CsBiHf2S6 [Pnma] was studied in r²SCAN+rVV10, where its mean surface energy of the equilibrium shape equals 0.42 J/m², its share of the equilibrium shape on its main form of face equals 37 %, its flatness of the equilibrium shape equals 1.47, its elongation of the equilibrium shape equals 1.51, its sphericity of the equilibrium shape equals 0.83 and its formation energy of a 5 nm particle equals -1.372 eV per atom. Within r2SCAN meta-GGA, Fe2AlB2 [Pbam] is found to have a volume of 8.9 Å³ per atom. Measurements on Fe2AlB2 (Cmmm) find a volume of 9.28 Å³/atom (diffraction). Interstitial H in AlSbTe3 [R3m] was studied in r²SCAN+rVV10, against HSE06's band edges, where its defect's donor level, below the conduction-band bottom equals 0.77 eV, its defect's acceptor level, above the valence-band top equals 0.21 eV, its defect's deepest level, from the nearer band edge equals 0.21 eV and its formation energy of interstitial H⁺ at the valence-band top equals 0.92 eV. the barium iron cobalt silicide BaFe8CoSi4 [I4/mcm, tetragonal] was studied in r2SCAN meta-GGA, where its surface energy of the lowest termination of the easiest face equals 0.83 J/m² and its work function of the lowest termination of the easiest face equals 2.02 eV. Within DD-RSH-CAM with spin-orbit coupling, YAgTe2 [P-421m] is found to have a theoretical excess of the least direct gap over the band gap by DD-RSH-CAM of 0.03 eV. Within r²SCAN+U, the chromium iridium tantalum oxide Cr7IrTa8O32 [P1, triclinic] is found to have a density of 7.95 g/cm³ and an energy above competing phases of 12 meV/atom. the sodium strontium tantalum oxide NaSr2Ta5O10 [P2_1/m, monoclinic] was studied in HSE06 hybrid DFT, where its theoretical band gap equals 1.84 eV. Be26PdS27 [F-43m] was studied in r2SCAN meta-GGA (remark: the magnetic order is undecided), where its largest atomic moment equals 0.76 μB and its magnetisation equals 0.03 T. Within r2SCAN meta-GGA, the (001) face of Zr2GeSiTe2 [P-4m2, tetragonal] is found to have a work function of 4.81 eV. Within r2SCAN meta-GGA, the (010) face of molybdenum nickel carbide Mo3Ni11C2 [Cmmm, orthorhombic] is found to have a surface energy of 0.88 J/m². Within HSE06 hybrid DFT, GdNaCs2H2F4 [P-3m1, trigonal] is found to have a theoretical band gap of 3.86 eV. Within r²SCAN+rVV10, the zinc indium sulfide ZnIn3S4 [P3m1, trigonal] is found to have a net magnetic moment of 0.00 μB per atom. Within HSE06 hybrid DFT, the nickel vanadium oxide Ni6V2O9 [P-31c, trigonal] is found to have a volume of 9.6 Å³ per atom. Within r2SCAN meta-GGA, intermetallic Ti4Fe3Hg3 [P4/mmm, tetragonal] (remark: the magnetic order is undecided) is found to have a net magnetic moment of 0.00 μB per atom. Within r2SCAN meta-GGA, the titanium tungsten gallium boride TiW2Ga2B4 [Immm, orthorhombic] is found to have a volume of 10.5 Å³ per atom. Within r2SCAN meta-GGA, Pd3B [C2/m] is found to have a formation energy of -0.25 eV per atom. Within r2SCAN meta-GGA, Pt4Ge2As3Se3 [P21] is found to have a volume of 18.6 Å³ per atom. Within r2SCAN meta-GGA, ZnTlBO3 [P-1, triclinic] is found to have a density of 5.67 g/cm³, an energy above competing phases of 27 meV/atom and a cohesive energy of 4.88 eV/atom. Within rev-vdW-DF2, the calcium zinc lead arsenide CaZnPbAs2 [P-3m1, trigonal] is found to have a volume of 25.1 Å³ per atom. Within r²SCANh, Mg23AuW7ReO48 [P1] is found to have a theoretical band gap of 2.18 eV. Within r2SCAN meta-GGA, the (0001) face of intermetallic Fe2Rh3Zn [P-3m1, trigonal] is found to have a surface energy of 2.42 J/m². Zr5CN4 [C2/m, monoclinic] was studied in r2SCAN meta-GGA, where its bulk modulus equals 255 GPa. MoPo2O7 [P21/c] was studied in r2SCAN meta-GGA, where its volume equals 14.6 Å³ per atom. Within r2SCAN meta-GGA, orthorhombic caesium lead chloride [Pnma, orthorhombic] is found to have an electronic permittivity by r2SCAN of 3.52. the magnesium gallium aluminum telluride Mg3Ga4Al2Te12 [C2, monoclinic] was studied in r2SCAN meta-GGA, where its net magnetic moment equals 0.00 μB per atom. Within r2SCAN meta-GGA, the (110) face of nickel silicide Ni12Si [Im-3, cubic] is found to have a surface energy of 2.27 J/m². the zinc titanium oxide Zn2Ti3O8 [Cmc2_1, orthorhombic] was studied in r2SCAN meta-GGA, where its net magnetic moment equals 0.00 μB per atom. the copper tungsten molybdenum telluride Cu8WMo3Te16 [P-4m2, tetragonal] was studied in r²SCAN+rVV10, where its shear modulus equals 18 GPa and its Young's modulus equals 44 GPa. Within HSE06+D3, Mn16O48ICl15 [Pm] is found to have a volume of 17.9 Å³ per atom. rubidium dititanate (Rb2Ti2O5) [Pbam, orthorhombic] was studied in r2SCAN meta-GGA, where its formation energy equals -2.80 eV per atom. the sodium niobium oxide Na3Nb4O8 [P-6m2, hexagonal] was studied in r2SCAN meta-GGA, where its volume equals 11.8 Å³ per atom. the potassium mercury bismuth telluride K12Hg2BiTe5 [R-3m, rhombohedral] was studied in r2SCAN meta-GGA, where its electronic permittivity by r2SCAN equals 4.11.